Computed values

Formula & Space group & Functional & Bulk modulus [GPa] & observed \\
\hline
K16 Mo7 O29 & Pm, no. 6 & r²SCAN & 24 & - \\
GeSi7 & P-43m & r²SCAN & 94 & - \\
K1 Mo1 N12 Nb1 Si6 Ta1 & P-6, no. 174 & r²SCAN & 110 & - \\
As4 Mn1 O7 & P1, no. 1 & r²SCAN+U & 17 & - \\
Ba4GeO3 & P21/m & r²SCAN & 56 & - \\
B1 C1 Li1 & P-6m2, no. 187 & r²SCAN & 158 & - \\
Ba3 Cu2 Ge2 Li4 S12 Si1 & C2, no. 5 & r²SCAN & 48 & - \\
Ce1 K2 Li6 O6 & R-3, no. 148 & r²SCAN & 43 & - \\
O3 Sc2 & Pbcn, no. 60 & r²SCAN & 193 & O3 Sc2 (Ia-3): bulk modulus = 188 GPa (isothermal) \\
Ga4 La3 Na1 & Pmmn, no. 59 & r²SCAN+rVV10 & 36 & - \\
O2 W1 & P2$_1$/c, no. 14 & r²SCAN+U & 150 & - \\
Zr4GaSi7 & Imm2 & r²SCAN & 129 & - \\
Ca2Y4O4TeF6 & I4/mmm & r²SCAN & 101 & - \\
Cr1 In1 Nb1 O7 & P-3, no. 147 & r²SCAN+rVV10 & 52 & - \\
Cd3 Pd2 & Immm, no. 71 & r²SCAN+rVV10 & 115 & - \\
Pt1 Sb1 Te1 & P2$_1$3, no. 198 & r²SCAN+rVV10 & 106 & - \\
Ac1 Ge3 Tc1 & Pm-3n, no. 223 & r²SCAN & 99 & - \\
Ge2 O6 V1 & Cmmm, no. 65 & r²SCAN+U & 257 & - \\
Al2 Au1 Ru1 & P4/mmm, no. 123 & r²SCAN & 185 & - \\
Ba2 Cr2 Li1 Mg4 O24 P4 Tl1 & R3, no. 146 & r²SCAN+rVV10 & 65 & - \\
ErRhS3 & Pnma & r²SCAN & 107 & - \\
B2 Be1 C36 Si34 & Cm, no. 8 & r²SCAN & 227 & - \\
Nb5 O16 Ru3 & Cmm2, no. 35 & r²SCAN & 246 & - \\
As2 Au2 Ca1 Rb1 & P-6m2, no. 187 & r²SCAN & 49 & - \\
Cu3 Ga3 Ir7 Li3 Sb4 Ti7 & R3, no. 146 & r²SCAN & 155 & - \\
Ga3 Ni8 Sn10 Zn3 & P2, no. 3 & r²SCAN & 105 & - \\
breithauptite (NiSb) & P6$_3$/mmc, no. 194 & GGA-PBEsol & 130 & - \\
MnRuGa2 & I4/mmm & r²SCAN & 156 & - \\
Ca3 O6 Pd1 Sn1 & C2/c, no. 15 & r²SCAN+rVV10 & 103 & - \\
Al3 Co4 Fe1 & Im-3m, no. 229 & r²SCAN & 202 & - \\
tetragonal ZrOS & P4/nmm, no. 129 & r²SCAN+rVV10 & 184 & - \\
Al3 Cr1 Mo1 Si1 & P2/c, no. 13 & r²SCAN & 132 & - \\